Calculated properties

ordered CdSe₀.₅Te₀.₅ [P2]
functional: SevenNet-l3i5 (machine-learned potential)
average volume per atom: 29.3 Å^3/atom

ordered CoGe₀.₂₅Si₀.₇₅ [R3], under an applied pressure of 1.5 GPa
functional: GFN1-xTB (tight binding)
average volume per atom: 11.5 Å^3/atom

ordered Si₁.₅Ge₀.₅C [C222₁]
functional: MACE-MPA-0 (machine-learned potential)
average volume per atom: 13.5 Å^3/atom

ordered HgS₀.₂₅Se₀.₂₅Te₀.₅ [P3m1]
functional: MACE-MPA-0 (machine-learned potential)
average volume per atom: 33.1 Å^3/atom

Ca2 Nb1 O6 W1 [P4/m], under an applied pressure of 8 GPa
functional: r2SCAN
average volume per atom: 11.7 Å^3/atom

CrB-type CaSi [Cmcm], under an applied pressure of 6 GPa
functional: PET-OMat-S (machine-learned potential)
average volume per atom: 21.6 Å^3/atom
experiment: CaSi (Cmcm) at ambient pressure: volume = 24.22 Å³/atom (diffraction)

Al2 Hf1 O6 Sr1 [P3̄m1]
functional: MACE-MPA-0 (machine-learned potential)
average volume per atom: 12.2 Å^3/atom

Nb1 W1 [P2₁/m]
functional: MACE-MPA-0 (machine-learned potential)
average volume per atom: 17.0 Å^3/atom

Se5 Te4 [P1], P1 ordered phase, 22% dissimilar pairs
functional: PBEsol
average volume per atom: 27.6 Å^3/atom

Cr2 Fe1 N1 Ru1 [P4/mmm], under an applied pressure of 1.5 GPa
functional: PBE
average volume per atom: 10.8 Å^3/atom

ordered In₀.₈₇₅Al₀.₁₂₅P₀.₂₅As₀.₇₅ [Pm]
functional: LDA
average volume per atom: 26.2 Å^3/atom

Br1 N1 Sr2 [R3̄m]
functional: PBE
average volume per atom: 25.1 Å^3/atom
experiment: volume = 24.37 Å³/atom (diffraction)